Experiment gives unstrained BiInO3 (Pna21) a volume of 13.99 Å³/atom (diffraction). Calculations on orthorhombic perovskite BiInO3 (Pna21) (+2.4% biaxial strain in the (001) plane) with r²SCAN+D4 yield a V/N of 14.2 Å³ per atom.
Calculations on Mg2AgZn2Hg (C2/m) with HSEsol yield a calculated electronic band gap of 0.00 eV.
Calculations on half-Heusler NbIrSn with AK13 yield a calculated electronic band gap of 0.68 eV.
Experiment gives Er3InN (Pm-3m) a volume of 21.25 Å³/atom (diffraction). With MACE-MPA-0 (machine-learned potential), we obtain for inverse perovskite Er3InN a V/N of 21.7 Å³ per atom.
With PBEsol+D3(BJ), we obtain for CsAlC2S6 (R-3) a V/N of 23.0 Å³ per atom.
With HISS, we obtain for In3AlN3P (P3m1) a calculated min. direct gap of 0.277 eV.
In the lab, unstrained PdTe (P63/mmc) shows an electron–phonon coupling constant of 0.7 (polycrystal, by McMillan's formula, McMillan formula from Tc and a Debye temperature of 200 K). Calculations on kotulskite (PdTe) (P63/mmc) (+1.2% biaxial strain in the (10-10) plane) with r²SCAN yield a lowest zone-centre optic mode frequency (negative when imaginary) of 70.34 cm⁻¹, an electron-phonon coupling strength λ of 0.800 and an electronic mean free path at room temperature of 4.357 nm.
With GGA-PBEsol, we obtain for SrCuGa (P4/nmm) a V/N of 22.7 Å³ per atom.